Simulation summary

Rb2NbCl6 (space group I4/mmm) | r2SCAN+rVV10 | average volume per atom: 27.4 Å³ per atom
LaV2B6 (space group Immm) | DFT (PBE) | average volume per atom: 10.1 Å³ per atom
La2Fe2O3Te2 (space group I4/mmm) | r2SCAN meta-GGA | average volume per atom: 19.4 Å³ per atom
CsAgMgI4 (space group I222) | r2SCAN+rVV10 | density: 4.27 g/cm³ | atomisation energy per atom: 2.76 eV per atom
TlBiF4 (space group R-3m) | r2SCAN meta-GGA | formation energy: -2.35 eV per atom
KPS3 (space group Immm) | r2SCAN meta-GGA | net magnetization: 0.00 μB/atom
Cs3Al2F9 (space group R3m) | r2SCAN meta-GGA | average volume per atom: 18.2 Å³ per atom [measured: Cs3Al2F9 (P63/mmc): volume = 17.80 Å³/atom (295 K, diffraction)]
MnTiO3 (space group R3c) | PBEsol+DMFT at 600 K, paramagnetic | largest instantaneous local magnetic moment along one axis from DMFT: 4.84 Bohr magnetons | largest screened local moment along one axis from paramagnetic DMFT: 4.8 Bohr magnetons
WMo3Si8 (space group C222) | r2SCAN meta-GGA | G: 184 GPa | Young modulus: 434 GPa
Tl2Cd2Te3 (space group Cmc21) | r2SCAN meta-GGA | calculated bandgap energy: 1.45 eV
PbAuF3 (space group Pnma) | r2SCAN meta-GGA | density: 8.76 g/cm³ | signed distance to the hull of all other phases (positive above): 137 meV atom⁻¹ | atomisation energy per atom: 3.51 eV per atom
WMoO5Cl2 (space group P-1) | r2SCAN+rVV10 | net magnetization: 0.00 μB/atom
PbZnTeO6 (space group P312) | r2SCAN meta-GGA | density: 7.49 g/cm³ | signed distance to the hull of all other phases (positive above): 114 meV atom⁻¹ | atomisation energy per atom: 3.70 eV per atom
RbAg3Se2 (space group C2/m) | Slack's formula on r2SCAN+rVV10's elastic constants | κ_lat at 300 K from Slack's equation: 0.7 W/mK
Pb2MnNbO6 (space group Cm) | r2SCAN+rVV10 | calculated bandgap energy: 0.83 eV
V7O3 (space group C2/m), ISPIN = 1 | r2SCAN meta-GGA | G: 101 GPa | Young modulus: 266 GPa
SrAs (space group P-62m) | DFT (PBE) | average volume per atom: 31.3 Å³ per atom
CaW2O7 (space group P312) | HSE06 hybrid DFT | average volume per atom: 23.3 Å³ per atom
CuCN (space group R3m) | r2SCAN meta-GGA | density: 4.19 g/cm³ | atomisation energy per atom: 5.01 eV per atom [measured: CuCN (phase not stated): density = 2.9 g/cm³ (298 K)]
NaAg2F3 (space group R-3m) | r2SCAN meta-GGA | formation energy: -1.76 eV per atom
MnCoB2 (space group P21/m) | r2SCAN meta-GGA | calculated bandgap energy: 0.00 eV
CsSrRu4As4 (space group P4/mmm) | r2SCAN+rVV10 | average volume per atom: 21.7 Å³ per atom
Tl4HgTe3 (space group I4/mcm) | HSE06 hybrid DFT | calculated bandgap energy: 0.00 eV
YbNiSb2 (space group P4/nmm) | DFT (PBE) | formation energy: -0.59 eV per atom